Simulation summary

| Crystal | Symmetry | System | experiment | Functional | Volume [Å³ per atom] |
|---|---|---|---|---|---|
| Os$_2$BC$_3$ | Fmm2 | - | - | HSE12s | 10 |
| silicon dioxide | I4$_1$/amd | -1% uniaxial strain along [100] | unstrained SiO2 (P3121): volume = 12.58 Å³/atom (diffraction) | non-SCC DFTB (tight binding) | 19 |
| rock-salt magnesium sulphide | Fm$\bar{3}$m | - | volume = 17.61 Å³/atom (diffraction) | DFT (LDA) | 17 |
| Ta$_3$AgAu | Fmm2 | I4mm order | - | PET-OMAD-S (machine-learned potential) | 17 |
| ullmannite-type IrBiSe | - | +0.8% uniaxial strain along [111] | - | DFT (PBEsol) | 21 |
| AuCoS$_2$ | P2/c | - | - | DFT (r2SCAN) | 17 |
| La2Mo2Al2C | C2/m | - | - | MACE-MPA-0 (machine-learned potential) | 20 |
| Zn$_2$PbTe$_4$ | I$\bar{4}$2m | - | - | DFT (LDA) | 30 |
| ordered BaCaHgAs$_{0.5}$P$_{0.5}$Bi | Cm | - | - | DFT (PBEsol) | 30 |
| SbInF6 | R-3 | -1.5% biaxial strain in the (0001) plane | - | DFT (r2SCAN) | 16 |
| Ta8Ru3Zn | P4/mmm | at 4 GPa | - | PET-OMat-S (machine-learned potential) | 17 |
| Sn$_2$ZrGe$_3$Se$_{12}$ | P1 | - | - | DFT (PBEsol) | 28 |